Within rev-vdW-DF2, GeMg2O4Pb (space group Cm, monoclinic) is found to have a volumetric mass density of 6.320 g/cm³, a mean nearest-neighbour distance of 2.019 Å, a cell length a of 4.555 Å, a b lattice parameter of 4.444 Å, a c-axis length of 10.20 Å and a conventional-cell β of 92.56 degrees. Mo2N3Ta (space group P-3m1, trigonal) was studied in GGA-PBEsol, where its volumetric mass density equals 11.33 g/cm³, its mean nearest-neighbour distance equals 2.157 Å, its cell length a equals 3.096 Å, its c-axis length equals 7.325 Å and its Mo-site bond length averaged over the 6 nearest neighbours equals 2.173 Å. Within PBE+D3(BJ), ordered MoS1.5Se0.5 (space group P-6m2, hexagonal) (P-6m2 order with 15% unlike pairs) is found to have a volumetric mass density of 5.699 g/cm³, a mean nearest-neighbour distance of 2.432 Å, a cell length a of 3.178 Å and a c-axis length of 24.46 Å. SSe2TeW2 (space group P3m1, trigonal) (P3m1 order with 17% unlike pairs) was studied in r2SCAN+D3(BJ), where its volumetric mass density equals 9.042 g/cm³, its mean nearest-neighbour distance equals 2.526 Å, its cell length a equals 3.320 Å and its c-axis length equals 26.37 Å. Within GGA-PBE, cubic double perovskite Ba2BiO6Ta is found to have a volumetric mass density of 7.720 g/cm³, a mean nearest-neighbour distance of 2.252 Å, a cell length a of 8.682 Å and a minimum distance from Bi to any other atom of 2.336 Å. Within GGA-PBEsol, As2Ca2CsK (space group Pmmm, orthorhombic) is found to have a volumetric mass density of 2.979 g/cm³, a mean nearest-neighbour distance of 3.131 Å, a cell length a of 4.070 Å, a b lattice parameter of 6.513 Å, a c-axis length of 8.453 Å and an average distance from the As site to its first coordination shell of 2.998 Å. Within GGA-PBEsol, AlAuLiPb (space group F-43m, cubic) is found to have a volumetric mass density of 9.131 g/cm³, a mean nearest-neighbour distance of 2.958 Å, a cell length a of 6.831 Å and a Pb-site bond length averaged over the 8 nearest neighbours of 2.958 Å. Within GGA-PBEsol, Ge3PdPt3Si (space group Pm, monoclinic) is found to have a volumetric mass density of 12.32 g/cm³, a mean nearest-neighbour distance of 2.465 Å, a cell length a of 5.694 Å, a b lattice parameter of 3.644 Å, a c-axis length of 6.089 Å and a conventional-cell β of 90.17 degrees. rutile O2Ti (space group P42/mnm, tetragonal) was studied in GGA-PBE, where its volumetric mass density equals 4.139 g/cm³, its mean nearest-neighbour distance equals 1.960 Å, its cell length a equals 4.647 Å, its c-axis length equals 2.968 Å and its minimum distance from Ti to any other atom equals 1.960 Å. In the lab, O2Ti (P42/mnm) shows a density of 4.25 g/cm³ (rutile) and a = 4.587, c = 2.954 Å (rutile, low temperature). Ga2InO6Y (space group R3, rhombohedral) was studied in GGA-PBE, where its volumetric mass density equals 6.069 g/cm³, its mean nearest-neighbour distance equals 2.061 Å, its cell length a equals 5.406 Å, its c-axis length equals 14.24 Å and its Y-site bond length averaged over the 6 nearest neighbours equals 2.285 Å. Sb2Te3 (space group R-3m, rhombohedral) was studied in PBE+D3(BJ), where its volumetric mass density equals 6.609 g/cm³, its mean nearest-neighbour distance equals 3.034 Å, its cell length a equals 4.272 Å, its c-axis length equals 29.88 Å and its minimum distance from Sb to any other atom equals 3.006 Å. Experiment gives Sb2Te3 (R-3m) a density of 6.29 g/cm³ (solid at its melting point) and a = 4.25 Å. Within GGA-PBE, HgO2Ti2 (space group P4mm, tetragonal) is found to have a volumetric mass density of 6.048 g/cm³, a mean nearest-neighbour distance of 2.163 Å, a cell length a of 3.917 Å and an O-site bond length averaged over the 4 nearest neighbours of 2.015 Å. Mg3Pb3S2Se4 (space group P4mm, tetragonal) was studied in r²SCAN, where its volumetric mass density equals 6.016 g/cm³, its mean nearest-neighbour distance equals 2.708 Å, its cell length a equals 4.149 Å, its c-axis length equals 17.23 Å and its Mg-site bond length averaged over the 6 nearest neighbours equals 2.846 Å. TiCrCN (space group P4/mmm) was studied in GGA-PBE (remark: not the ground state), where its volumetric mass density equals 5.535 g/cm³, its mean nearest-neighbour distance equals 2.080 Å, its cell length a equals 3.013 Å, its c-axis length equals 4.159 Å and its Cr-site bond length averaged over the 6 nearest neighbours equals 2.114 Å. Within GGA-PBE, vacancy-ordered double perovskite Cl6Rb2Ti (space group Fm-3m, cubic) is found to have a volumetric mass density of 2.692 g/cm³, a mean nearest-neighbour distance of 2.642 Å, a cell length a of 10.21 Å and a Ti-site bond length averaged over the 6 nearest neighbours of 2.364 Å. When Cl6Rb2Ti (Fm-3m) is measured, the density is 2.92 g/cm³ (298 K) and a = 9.94 Å (K2PtCl6 type (J1_1)). AgH2Li (space group R-3m, rhombohedral) was studied in GGA-PBEsol, where its volumetric mass density equals 5.339 g/cm³, its mean nearest-neighbour distance equals 2.074 Å, its cell length a equals 2.957 Å, its c-axis length equals 14.39 Å and its H-site bond length averaged over the 3 nearest neighbours equals 2.061 Å. Within GGA-PBE, CSi (space group P-6m2, hexagonal) is found to have a volumetric mass density of 3.005 g/cm³, a mean nearest-neighbour distance of 1.769 Å, a cell length a of 3.084 Å, a c-axis length of 5.378 Å and a C-site bond length averaged over the 4 nearest neighbours of 1.837 Å. Measurements on CSi (phase not stated) find a density of 3200 kg/m³ (filament). SSeSn (space group P63mc, hexagonal) was studied in PBE+D3(BJ), where its volumetric mass density equals 5.579 g/cm³, its mean nearest-neighbour distance equals 2.705 Å, its cell length a equals 3.712 Å, its c-axis length equals 11.46 Å and its Sn-site bond length averaged over the 6 nearest neighbours equals 2.719 Å. Within rev-vdW-DF2, C5GeSn6 (space group P3m1, trigonal) is found to have a volumetric mass density of 6.486 g/cm³, a mean nearest-neighbour distance of 2.238 Å, a cell length a of 3.652 Å, a c-axis length of 18.73 Å and an average distance from the Sn site to its first coordination shell of 2.220 Å. Within LDA, ordered SnS0.5Se0.5 (space group P4/mmm, tetragonal) is found to have a volumetric mass density of 5.912 g/cm³, a mean nearest-neighbour distance of 2.903 Å, a cell length a of 4.105 Å, a c-axis length of 5.807 Å and a Sn-site bond length averaged over the 6 nearest neighbours of 2.903 Å. Within r²SCAN, perovskite BaZrS3 (space group Pnma) is found to have a volumetric mass density of 4.352 g/cm³, a mean nearest-neighbour distance of 2.659 Å, a cell length a of 8.799 Å, a b lattice parameter of 3.900 Å, a c-axis length of 14.44 Å and an average distance from the S site to its first coordination shell of 2.590 Å. Experimentally, BaZrS3 (Pnma) has a = 7.06, b = 9.981, c = 7.025 Å (on the paper's own axes). CaF2-type CoSi2 was studied in GGA-PBEsol, where its volumetric mass density equals 5.098 g/cm³, its mean nearest-neighbour distance equals 2.301 Å, its cell length a equals 5.313 Å and its Co-site bond length averaged over the 8 nearest neighbours equals 2.301 Å. Measurements on it find a density of 4.98 g/cm³ (C1) and a = 5.367 Å (CaF2 type (C1), X-ray diffraction). Within PBE+D3(BJ), SSeZr (space group C2/m, monoclinic) is found to have a volumetric mass density of 4.835 g/cm³, a mean nearest-neighbour distance of 2.589 Å, a cell length a of 13.34 Å, a b lattice parameter of 3.689 Å, a c-axis length of 6.375 Å and a conventional-cell β of 117.7 degrees. PbBi (space group P4/mmm) (-1% biaxial strain in the (110) plane) was studied in GGA-PBE, where its volumetric mass density equals 10.74 g/cm³. MgPbSe2 (space group P3m1, trigonal) was studied in rev-vdW-DF2, where its volumetric mass density equals 5.920 g/cm³, its mean nearest-neighbour distance equals 2.719 Å, its cell length a equals 4.113 Å, its c-axis length equals 14.91 Å and its average distance from the Mg site to its first coordination shell equals 2.735 Å. Within GGA-PBEsol, CrGaP (space group P-62m, hexagonal) is found to have a volumetric mass density of 6.621 g/cm³, a mean nearest-neighbour distance of 2.399 Å, a cell length a of 6.350 Å, a c-axis length of 3.290 Å and a Ga-site bond length averaged over the 11 nearest neighbours of 2.651 Å. GeO6SiW (space group P2, monoclinic) was studied in r²SCAN, where its volumetric mass density equals 4.409 g/cm³, its mean nearest-neighbour distance equals 1.689 Å, its cell length a equals 4.602 Å, its b lattice parameter equals 6.426 Å, its c-axis length equals 5.247 Å and its conventional-cell β equals 112.6 degrees. Within GGA-PBEsol, LiMoNaO6Sn (space group R3, rhombohedral) is found to have a volumetric mass density of 5.070 g/cm³, a mean nearest-neighbour distance of 1.977 Å, a cell length a of 5.359 Å, a c-axis length of 13.45 Å and a Sn-site bond length averaged over the 3 nearest neighbours of 2.040 Å. Within GGA-PBE, CdCu3NiSe4 (space group P-43m, cubic) (remark: doubtful) is found to have a volumetric mass density of 5.773 g/cm³, a mean nearest-neighbour distance of 2.424 Å, a cell length a of 5.798 Å and a Cu-site bond length averaged over the 4 nearest neighbours of 2.463 Å. Bi2O6SnZn (space group Cm, monoclinic) was studied in GGA-PBE, where its volumetric mass density equals 7.720 g/cm³, its mean nearest-neighbour distance equals 2.039 Å, its cell length a equals 5.953 Å, its b lattice parameter equals 5.776 Å, its c-axis length equals 8.751 Å and its conventional-cell β equals 93.78 degrees. Within GGA-PBE, rutile-type O2Te is found to have a volumetric mass density of 5.966 g/cm³, a mean nearest-neighbour distance of 2.179 Å, a cell length a of 5.096 Å, a c-axis length of 3.421 Å and a Te-site bond length averaged over the 6 nearest neighbours of 2.210 Å. Measurements on it find a = 4.799, c = 3.778 Å (diffraction). Measurements on O2Te (paratellurite, P41212) find a density of 6.017 g/cm³ (calculated from X-ray cell). TaIrO4 (space group P21/c) was studied in GGA-PBEsol, where its volumetric mass density equals 11.92 g/cm³, its mean nearest-neighbour distance equals 2.015 Å, its cell length a equals 4.984 Å, its b lattice parameter equals 4.935 Å, its c-axis length equals 4.954 Å and its conventional-cell β equals 90.04 degrees.